DFT results

MnRuP2 (Pmc21), (010) surface, 6.1 Å film by DFT (PBE) -> net magnetic moment μ 0.31 μB per atom
B4 MgO(11-20) slab, thickness t = 8.3 Å by HSE06+D3(BJ) -> calculated band-gap energy 4.58 eV; vs experiment: bulk MgO (Fm-3m): band gap 7.8 eV (direct)
ordered Ge0.125Si0.875 (R3, rhombohedral), Bi atom occupying a Ge lattice site (BiGe), 1-in-4 replacement by rSCAN (remark: doubtful: it includes the strain energy of another functional's geometry) -> substitution energy 1.26 eV
Hf4PtCd intermetallic (C2/m, monoclinic) by DFT (PBE) -> volume 20.7 Å³ per atom
Zr2TaC3 (I4/mmm), (001) surface, 13.8 Å film by PET-OMat-S (machine-learned potential) -> surface formation energy 1.37 J m-2
CdZnSeTe (R3m, rhombohedral) by PBE+D4 -> calculated largest gap near EF 0.578 eV, calculated HOMO-LUMO gap 0.578 eV
CuPt-ordered In0.5Ga0.5Sb(11-20) slab, thickness t = 8.9 Å by DFT (PBEsol) -> mean distance to the closest neighbouring atom 2.686 angstrom, film thickness measured between the outermost atomic centers 7.626 angstrom, shortest interatomic distance d_min 2.635 angstrom
InSe (indium selenide) (Pnnm, orthorhombic), (010) facet, thickness t = 11.1 Å by HSEsol -> WF 4.33 eV; vs experiment: InSe (R3m): work function 4.5 eV ((001) face, XPS secondary-electron cutoff)
Mn3Sn intermetallic (P63/mmc, hexagonal), (0001) facet, thickness t = 8.5 Å by DFT (PBEsol) -> surface formation energy 1.93 J m-2
AlN (F-43m), Cd substituting for Al, 1 in 16 by MACE-MPA-0 (machine-learned potential) -> substitution energy 4.89 eV
HfPtSi (F-43m), (110) surface, 10.8 Å film by PET-OMAD-S (machine-learned potential) -> surface formation energy 2.16 J m-2
ordered Ta0.5Nb0.5Te4 (P422, tetragonal) by DFT (PBEsol) -> Debye temperature from elastic constants 184.2 K
MnP-type PtGe (Pnma, orthorhombic) by PET-OMAD-S (machine-learned potential) -> volume 16.1 Å³ per atom; vs experiment: volume 16.14 Å³/atom (diffraction)
BiSbSeTe2 (R3m, rhombohedral), free-standing 2D crystal, layer count 2 by PBE+D3(BJ) (remark: doubtful) -> electron affinity 4.54 eV
MnP-type NiSi (Pnma, orthorhombic) by DFT (PBE) -> electronic DOS in a window of about ±0.4 eV centered on the Fermi energy 0.267 states/eV per atom
ScCu2AlO4 (scandium copper aluminum oxide) (P-3m1, trigonal), (11-20) facet, thickness t = 4.5 Å by DFT-LDA -> calculated band-gap energy 1.45 eV
NaLiSiH6(110) slab (F-43m, cubic), thickness t = 7.5 Å by DFT (PBE) -> valence band maximum below the vacuum level 4.62 eV
Ga8Te2Se3S3 (P3m1) by DFT-LDA (remark: doubtful: it includes the strain energy of another functional's geometry) -> formation enthalpy -0.51 eV atom⁻¹
InTe (indium telluride) (R3m, rhombohedral) by PBE+D3(BJ) -> calculated minimum direct band gap 0.195 eV; vs experiment: InTe (tetragonal TlSe-type, I4/mcm): band gap 0.4 eV (77 K, scanning tunnelling spectroscopy)
greenockite (CdS), neutral vacant S site (VS), Cd-rich limit, 36-atom supercell by DFT-LDA (remark: doubtful: it includes the strain energy of another functional's geometry) -> formation enthalpy 2.38 eV
Pt3NiSi4 (platinum nickel silicide) (Pm, monoclinic) by PET-OMat-S (machine-learned potential) -> bulk modulus B 170 GPa
orthorhombic NiGe(100) slab, thickness t = 10.6 Å by DFT (PBEsol) -> mean distance to the closest neighbouring atom 2.342 angstrom, film thickness measured between the outermost atomic centers 9.882 angstrom, shortest interatomic distance d_min 2.304 angstrom
BiSb3SeTe5, neutral vacant Te site (VTe) (site 2 of 5) in a sheet, 20-atom simulation cell, with respect to the elemental phases by PET-OMAD-S (machine-learned potential) -> formation enthalpy 1.15 eV
Fe3Co2Ir2In intermetallic (Pmmm, orthorhombic) by DFT (PBE) (remark: doubtful: it includes the strain energy of another functional's geometry) -> ΔH_mix relative to Fe3Ir4In (Pmmm) and Fe3Co4In (Pmmm) -12.19 meV atom⁻¹
Ru3Ga (P63/mmc), (0001) surface, 4.3 Å film by DFT (PBEsol) -> WF 4.90 eV
HfTiSiGe (Pmmm), Ga substituting for Ge, 25% Ga by r2SCAN meta-GGA -> electronic DOS in a window of about ±0.4 eV centered on the Fermi energy 0.489 states/eV per atom
WMoIrCo4Cu (Pm, monoclinic) by PET-OMat-S (machine-learned potential) -> volume 12.4 Å³ per atom
LiNbO2 (lithium niobium oxide) (P63/mmc, hexagonal), Cl atom occupying an O lattice site (ClO), 1-in-16 replacement by r2SCAN meta-GGA -> substitution energy 5.68 eV
Na3Sc3Ag6AsP5 (P3, trigonal) by DFT (PBE) -> calculated band-gap energy 0.00 eV
GaS (gallium sulfide), As atom occupying a S lattice site (AsS) in a sheet, biaxial strain ε∥ = +1.2%, As doping level 25% by WC (remark: doubtful: the moment doesn't fit the electron count, so bands are partly filled on this k-mesh) -> net spin magnetisation per cell 0.638 Bohr magnetons, largest local magnetic moment (spin contribution) 0.107 Bohr magnetons
EuAg2Au3 (P6/mmm) by DFT (PBE) (remark: doubtful) -> electronic DOS in a window of about ±0.4 eV centered on the Fermi energy 0.897 states/eV per atom, DOS spin polarization near EF 56.66 %
SbSI (Pnma, orthorhombic), Cl atom occupying a S lattice site (ClS), 1-in-8 replacement by MACE-MPA-0+D3(BJ) (machine-learned potential) -> substitution energy -0.36 eV